DFT results

Q: What does GGA-PBE give for Ba substituting for Na in NaH [I4/mmm] (under +1% of biaxial strain in the (001) plane, 1 in 16)?
A: The calculated largest E$_{g}$ near the Fermi energy is 2.711 eV and the calculated E$_{gap}$ (HOMO-LUMO) is 0.000 eV.

Task: estimate the r2SCAN+rVV10 result for a copper atom occupying a beryllium lattice site in orthorhombic Be1 Cd3 S2 Se2 [Cmm2] (substitution level 1/4).
Answer: calculated largest E$_{g}$ near the Fermi energy 1.450 eV and calculated E$_{gap}$ (HOMO-LUMO) 0.000 eV

Q: What does PBE+D3(BJ) give for a bismuth atom occupying a tin lattice site (next to 6 Se) in trigonal ordered SnS$_{0.5}$Se$_{1.5}$ [P3m1] (doped with 5.56% bismuth)?
A: The calculated largest E$_{g}$ near the Fermi energy is 0.390 eV and the calculated E$_{gap}$ (HOMO-LUMO) is 0.000 eV.

Task: estimate the HSE result for a neutral vacancy on the gallium sublattice in trigonal Al2 As3 Ga1 [P3m1] (+1% biaxial strain in the (0001) plane (cubic {111}), 54-atom supercell) (remark: doubtful).
Answer: calculated largest E$_{g}$ near the Fermi energy 1.038 eV and cell spin magnetic moment 3 Bohr magnetons

Q: What does GGA-PBE give for CsAlO2 [Fd-3m]?
A: The calculated largest E$_{g}$ near the Fermi energy is 4.758 eV and the calculated E$_{gap}$ (HOMO-LUMO) is 4.758 eV.

Q: What does HSE06@PBE give for a neutral Te vacancy (next to 3 Sb) in BiSbTe3 [R3m] (35-atom cell)?
A: The calculated largest E$_{g}$ near the Fermi energy is 0.437 eV and the calculated E$_{gap}$ (HOMO-LUMO) is 0.437 eV.

Q: What does MS2 give for a neutral arsenic-on-phosphorus antisite in trigonal Al3 As1 P1 Sb1 [P3m1] (24-atom host supercell)?
A: The calculated largest E$_{g}$ near the Fermi energy is 0.776 eV and the calculated E$_{gap}$ (HOMO-LUMO) is 0.776 eV.

Task: estimate the AM05 result for CdInAlO4 [R3m].
Answer: calculated largest E$_{g}$ near the Fermi energy 0.876 eV and calculated E$_{gap}$ (HOMO-LUMO) 0.876 eV

Q: What does B3LYP give for a neutral Si-on-Ge antisite in Ge3Si3N8 [P-6] (28-atom cell)?
A: The calculated largest E$_{g}$ near the Fermi energy is 5.260 eV and the calculated E$_{gap}$ (HOMO-LUMO) is 5.260 eV.

Q: What does mBJ give for orthorhombic O2 Si1 [Pna2$_{1}$]?
A: The calculated largest E$_{g}$ near the Fermi energy is 8.853 eV and the calculated E$_{gap}$ (HOMO-LUMO) is 8.853 eV.
In the lab, O2 Si1 (phase not stated) shows a band gap of 9.0 eV (indirect).

Q: What does GGA-PBE give for an antimony atom occupying a lead lattice site in cubic F2 Pb1 [Fm$\bar{3}$m] (substitution level 1/8)?
A: The calculated largest E$_{g}$ near the Fermi energy is 2.287 eV and the calculated E$_{gap}$ (HOMO-LUMO) is 1.151 eV.
When undoped F2 Pb1 (cubic, Fm-3m) is measured, the band gap is 5.0 eV.

Q: What does GGA-PBE give for neutral interstitial phosphorus in tetragonal ordered In$_{0.5}$Al$_{0.5}$P [P$\bar{4}$m2] (32-atom host supercell) (remark: doubtful: the moment doesn't fit the electron count, so bands are partly filled on this k-mesh)?
A: The calculated largest E$_{g}$ near the Fermi energy is 1.031 eV and the calculated E$_{gap}$ (HOMO-LUMO) is 0.000 eV.
In the lab, In0.5Al0.5P (alloy, F-43m) shows a smallest direct gap of 2.69 eV (film, 5 K).